DFT results

According to DFT (PBE), rutile-type ferrous fluoride ((001) biaxial strain, ε = +1%) (remark: doubtful: it relaxed to a cell whose proportions differ from the given one's by over 8%) has a max. atomic spin moment ms of 3.512 μ_B, an energy relative to the unstrained structure of 1.179 meV atom⁻¹ and a mean in-plane stress (negative in compression) of 1.161 GPa. As measured, unstrained FeF2 (rutile, P42/mnm) has an ordered moment of 4.05 μB (powder, for Fe, neutron diffraction).

According to r2SCAN meta-GGA, CaCr2Ge2O8 (P-3c1) has a max. atomic spin moment ms of 2.780 μ_B.

According to SCAN, LaBi2FeO6 (R3) has a max. atomic spin moment ms of 4.087 μ_B.

According to r2SCAN meta-GGA, Rb2LiNi3F12 (C2/m) has a max. atomic spin moment ms of 0.920 μ_B.

According to r2SCAN meta-GGA, GdYSb2 (R-3m) has a max. atomic spin moment ms of 7.064 μ_B.

According to r2SCAN meta-GGA, Mn3Fe4AgO12 (C2/m) has a max. atomic spin moment ms of 3.850 μ_B.

At the HSE06 hybrid DFT level, MnMoN2 (P63/mmc) shows a max. atomic spin moment ms of 2.891 μ_B.

At the PBE+U level, BaLa2Ni2O7 (I4/mmm) shows a max. atomic spin moment ms of 1.480 μ_B.

At the DFT (PBEsol) level, spinel tricobalt tetraoxide (at a pressure of 1.5 GPa) shows a max. atomic spin moment ms of 2.174 μ_B. In experiments on Co3O4 (Fd-3m), the ordered moment is 3.26 μB (for Co²⁺ on the tetrahedral site, at 4.2 K, by neutron diffraction).

At the PBEsol+U level, HMnO2 (Pmn2_1) (remark: not the ground state) shows a max. atomic spin moment ms of 3.395 μ_B.

At the PBE+U level, MgCuVF6 (P-31c) shows a max. atomic spin moment ms of 1.960 μ_B.

At the HSE06 hybrid DFT level, CuMnO2 (P-1) shows a max. atomic spin moment ms of 3.748 μ_B. As measured, it has an ordered moment of 3.03 μB (triclinic low-temperature crednerite (C-1 setting), for Mn, 4 K, neutron powder diffraction).